We ran PBE+D3(BJ) on As2I2MoTa (#8) (-2% [010] uniaxial strain) (remark: doubtful) and found that its DOS within ~0.2 eV of E_F is 0.398 states/eV per atom. When Sc2CrPdSi3 (Pnma) is calculated with DFT-PBE, the heat of formation is -0.62 eV per atom. We ran PET-OMat-S (machine-learned potential) on Al3Rh (#187) (remark: without LO-TO splitting) and found that its highest Γ-point phonon frequency is 338 cm-1. When Cr2Si (P-3m1) (-1.6% biaxial strain in the (11-20) plane) is calculated with DFT-PBE (remark: doubtful), the lattice parameter a is 4.046 Å, the c-axis length is 4.877 Å, the calculated density is 6.253 g cm⁻³, the mean NN distance is 2.418 Å, the minimum distance from Cr to its nearest neighbors is 2.407 Å and the distance from chromium to the furthest atom in its first coordination sphere is 2.942 Å. When LiNbO3 (#12) (+0.5% [010] uniaxial strain) is calculated with PBE0@PBE, the theoretical direct gap E_g,dir is 6.454 eV. In experiments on unstrained LiNbO3 (R3c), the smallest direct gap is 4.12 eV (optical absorption). We ran DFT-PBEsol on Be7HgS6Te2 (#156) (remark: doubtful) and found that its electron effective mass is 0.70 mₑ. We ran PET-OMat-S (machine-learned potential) on Pt3Ta (#59) (-3% biaxial strain in (001), no Poisson relaxation) and found that its E_strain is 58.16 meV atom⁻¹ and its avg. in-plane stress (+ = tension) is -21.52 GPa. We ran PBE+D3 on Al4Se3S (P3m1) and found that its volume per atom is 24.4 Å³ per atom. When N2NbZr (#227) is calculated with DFT-PBE, the DOS within ~0.4 eV of E_F is 0.365 states/eV per atom. When Ni5Ti (#216) (same cell size and shape as ZrNi5) is calculated with DFT-PBE, the DOS within ~0.2 eV of E_F is 1.120 states/eV per atom. When CuAlSiO4 (I212121) (at 3 GPa) is calculated with DFT (r2SCAN), the theoretical band-gap energy is 1.40 eV. When LuNbO8Si2 (#119) is calculated with DFT-PBE, the theoretical band-gap energy is 2.70 eV.